| Crystal | Symmetry | System | Theory | Remark | Result | experiment |
|---|---|---|---|---|---|---|
| Co₃Pt₂Cu₃ | P4mm | - | DFT (PBE) | - | DOS within ~0.2 eV of E_F 0.867 states/eV per atom; electron spin polarization in an energy window around E_F -53.80 %; largest on-site spin moment 1.774 μB | - |
| ReO3-type aluminum trifluoride | - | -2% biaxial strain parallel to (001) | DFT (PBEsol) | - | electron effective mass m* 0.57 m_0 | - |
| HfZrSi4 | Pmma | +0.5% biaxial strain in the (010) plane | PET-OMAD-S (machine-learned potential) | - | elastic strain energy 0.532 meV atom⁻¹; average in-plane normal stress (+ tensile, − compressive) 1.072 GPa | - |
| Ag₃In₄ | I4/mmm | [001] axis strained by +1.5%, remaining dimensions unchanged | DFT (PBEsol) | - | DOS within ~0.2 eV of E_F 0.349 states/eV per atom | - |
| WVO4 | Cmmm | +1.2% uniaxial strain along [100] | DFT (PBE) | - | calculated VBM–CBM gap 0.0 eV | - |
| GeSc₄Te₇ | P3̄m1 | - | LAK | - | calculated VBM–CBM gap 0.6 eV | - |
| In2B2PSbAs2 | C2 | - | DFT (PBE) | - | average B-site bond length (4 nearest neighbors) 2.158 Å | - |
| InGa₂Sb₃ | Imm2 | - | mBJ | - | electron effective mass m* 0.03 m_0 | - |
| IrNiSi | P6₃/mmc | - | PET-OMat-S (machine-learned potential) | without LO-TO splitting | highest optical phonon frequency at Γ 381 cm^-1 | - |
| GeSc₂Se₂Te₂ | I4̄m2 | +1.5% biaxial strain parallel to (001) | MACE-MPA-0 (machine-learned potential) | - | elastic strain energy 4.846 meV atom⁻¹; average in-plane normal stress (+ tensile, − compressive) 1.872 GPa | - |
| RuCo3Si8 | C2/m | - | GFN1-xTB (tight binding) | - | volume 14 Å3/atom | - |
| PtCdAl₂ | P3̄m1 | using the PtZnAl₂ cell parameters | DFT (PBE) | - | DOS within ~0.2 eV of E_F 0.457 states/eV per atom; mean magnitude of the group velocity on the Fermi surface 7.923 10⁵ m/s | - |
| Bi₂Te₂Se | - | 2D sheet | DFT (PBEsol) | - | calculated VBM–CBM gap 0.8 eV | - |
| Ga₅AlP₆ | Cm | +4.5% biaxial strain parallel to (001) | MACE-MPA-0 (machine-learned potential) | - | elastic strain energy 35.49 meV atom⁻¹; average in-plane normal stress (+ tensile, − compressive) 5.715 GPa | - |
| PbSb₂Te₄ | I4̄m2 | - | DFT (PBEsol) | - | formation energy from the elements -0.1 eV/atom | - |
| cesium tetrachlorocuprate(II) | I4/mmm | - | SevenNet-l3i5 (machine-learned potential) | - | volume 31 Å3/atom | Cs2CuCl4 (Pnma): volume 32.85 Å³/atom (diffraction) |
| Ta₃Ge₄Si₂ | C222 | [001] axis strained uniaxially by +2% | DFT (PBEsol) | - | DOS within ~0.2 eV of E_F 0.410 states/eV per atom; uniaxial stress σ (positive in tension) 7.716 GPa | - |
| ZrHfO₄ | I4̄m2 | +3% biaxial strain parallel to (001) | PET-MAD-S 1.6 (machine-learned potential) | - | elastic strain energy 21.09 meV atom⁻¹; average in-plane normal stress (+ tensile, − compressive) 7.794 GPa | - |
| CoCuAl₅ | Cm | -0.5% biaxial strain parallel to (010) | DFT (PBEsol) | - | a 8.729 Å; cell length b 2.812 Å; cell parameter along the c axis 7.992 Å; mass density 4.363 g/cm3; average nearest-neighbor distance 2.530 Å; shortest bond length from Al to its first coordination sphere 2.476 Å | - |
| PtOS | P4/nmm | - | PBE+D3(BJ) | - | DOS within ~0.2 eV of E_F 0.568 states/eV per atom | - |
| MgHg₃Ge₂Se₈ | C2 | +1.6% biaxial strain parallel to (001) | PET-OMat-S (machine-learned potential) | - | volume 29 Å3/atom | - |
| Si₂CGe | P3m1 | - | DFT (r2SCAN) | - | DOS within ~0.2 eV of E_F 0.144 states/eV per atom | - |
| VSiC2 | P63mc | -0.75% uniaxial strain along [1-100] | DFT (r2SCAN) | - | DOS within ~0.2 eV of E_F 0.467 states/eV per atom; elastic strain energy 0.703 meV atom⁻¹; uniaxial stress σ (positive in tension) -2.691 GPa | - |
| MgZnO₂ | P3̄m1 | [112̄0] axis strained uniaxially by -1.2% | DFT (r2SCAN) | - | mean transverse strain ε_trans 0.306 % | - |
| CdZnO₂ | P4̄m2 | - | PET-OMat-S (machine-learned potential) | - | volume 15 Å3/atom | - |
| V₄N | Pm3̄m | - | PET-MAD-S 1.6 (machine-learned potential) | - | longitudinal sound velocity v_l (polycrystalline) 6.049 km s⁻¹; transverse elastic wave velocity in the polycrystal 1.243 km s⁻¹; Debye temperature from elastic wave velocities 184.9 K | - |
| cubic PbTiO3 | Pm-3m | - | DFT (PBE) | - | bulk modulus B 174 GPa | PbTiO3 (tetragonal perovskite, P4mm): bulk modulus 85.7 GPa (X-ray diffraction) |
| Al₃B₅N₈ | P3m1 | at 3 gigapascals | PBE+D3(BJ) | - | DOS within ~0.4 eV of E_F 0.191 states/eV per atom | - |
| Sr₂HfSnO₆ | Fm3̄m | - | DFT (PBEsol) | - | volume 14 Å3/atom | - |
| β-GaAlO₃ | - | [100] axis strained by +1.6%, remaining dimensions unchanged | HSEsol | - | calculated lowest direct bandgap 5.200 eV | GaAlO3 (alloy, R-3c): band gap 6.45 eV (film, XPS energy-loss onset) |
| K3TaNb2O9 | Amm2 | - | MACE-MPA-0 (machine-learned potential) | - | volume 14 Å3/atom | - |
| MgCoO₂ | Pmn2₁ | +2% biaxial strain parallel to (010) | AM05 | - | magnetization M 0.8 Bohr magnetons per atom | - |